* Co2PtPd [Pmmm]: PBEsol magnetic moment 1.14 μB per atom
* Ni2In3 [P-3m1]: LDA volume 16.9 Å³ per atom; vs experiment: volume 17.65 Å³/atom (diffraction)
* ordered Mg0.5Hg0.5Se0.5Te0.5(11-20) slab [R3m], 11.1 Å film: HSE06 calculated band gap 1.72 eV
* Mo3W3CoIr [R3]: PET-OMat-S (machine-learned potential) volume 15.2 Å³ per atom
* BaMnO3 [P6_3mc]: PBEsol largest spin moment on one atom 2.684 μB; vs experiment: BaMnO3 (P63/mmc): ordered moment 1.31 μB (for Mn, 1.7 K, neutron powder diffraction)
* ordered GaAs0.5Sb0.5 [P3m1], sulfur dopant on an arsenic site (site 3 of 3), 1 in 9: PBEsol lattice constant a 4.170 Å, lattice constant c 20.44 Å, mean distance from the doped site to its 4 nearest neighbours 2.519 Å, change in volume per atom 0.223 %
* ordered WS1.25Se0.75 [P1], neutral tungsten vacancy (site 1 of 4), 24-atom cell, from the pure elements: LDA (remark: doubtful: it includes the strain energy of another functional's geometry) formation energy 5.37 eV
* NaBiS2(100) slab [Fdd2], 8.1 Å film: PBE mean distance to the nearest neighbour 2.621 Å, distance between the film's outermost nuclei 6.043 Å, shortest distance between two atoms 2.554 Å
* PTaC2 [R3m], (11-20) surface, 15.2 Å film: PBEsol work function 3.71 eV
* WMo2(001) slab [Fmmm], 20.2 Å film: WC density of states within about 0.2 eV of the Fermi level 0.732 states/eV per atom
* MoCo2B4 [Immm]: PBEsol volume 8.0 Å³ per atom; vs experiment: volume 8.34 Å³/atom (diffraction)
* GeSi3H, sheet, with Br for the outermost H: PBEsol calculated smallest direct gap 0.435 eV
* thortveitite-type Y2Si2O7: GW (G₀W₀@PBE) calculated band gap 7.00 eV
* WTe2, scandium dopant on a tungsten site in a sheet, 1 in 12: LDA substitution energy -0.80 eV
* Sr2GaAl2Ge [Pmm2], neutral germanium vacancy, 24-atom cell, from the pure elements: optB88-vdW (remark: doubtful: it includes the strain energy of another functional's geometry) formation energy 2.43 eV
* PbSnSe2Te [R3m], sheet, 1 layer: optB86b-vdW density of states within about 0.2 eV of the Fermi level 0.483 states/eV per atom
* InAlCTe(11-20) slab [R3m], 3.9 Å film: PBE ionization energy 5.04 eV
* ordered Mg0.25Zn0.75O [P-43m]: PBE volume 12.3 Å³ per atom
* MgAg2La(110) slab [Fm-3m], 7.6 Å film: revPBE (remark: doubtful: it includes the strain energy of another functional's geometry) surface energy 0.64 J/m²
* ordered Hf0.75Zr0.25O2 [P1]: HSE06 calculated widest gap near the Fermi level 5.725 eV, calculated gap between filled and empty levels 5.725 eV
* InPN2O [Cm]: SevenNet-l3i5 (machine-learned potential) bulk modulus 101 GPa
* η-AuSn4(110) slab [Ccce], 8.5 Å film: PET-OMat-S (machine-learned potential) surface energy 0.36 J/m²
* CaLi2(100) slab [I4/mmm], 17.1 Å film: PBEsol density of states within about 0.2 eV of the Fermi level 0.825 states/eV per atom
* Al3P2As [C222]: PBEsol bulk modulus 82 GPa
* LiFeP [P4/nmm], (100) surface, 5.5 Å film: PBE (remark: doubtful) work function 4.30 eV
* ScNbIr6B [F-43m], tantalum dopant on a niobium site, 1 in 4: LDA (remark: doubtful: it includes the strain energy of another functional's geometry) substitution energy -0.24 eV
* HfSSe [C2/m], 2D sheet, 1 layer: PET-OMat-S+D3(BJ) (machine-learned potential) cleavage energy 0.39 J/m²
* FeOCl [Pmmn], 2D sheet, 1 layer: optB88-vdW (remark: not the ground state) calculated band gap 0.00 eV; vs experiment: bulk FeOCl (Pmmn): band gap 1.9 eV
* KNi2Se2(100) slab [I4/mmm], 5.8 Å film: PBEsol surface energy 0.52 J/m²
* CoNiGeSi [Pmc2_1]: PBEsol density of states within about 0.2 eV of the Fermi level 0.336 states/eV per atom
* HfPtGe2 [Pmn21], (100) surface, 7.7 Å film: r2SCAN+rVV10 work function 4.50 eV
* Bi3SbSe3Te3, sheet: SevenNet-0+D3(BJ) (machine-learned potential) formation energy -0.21 eV per atom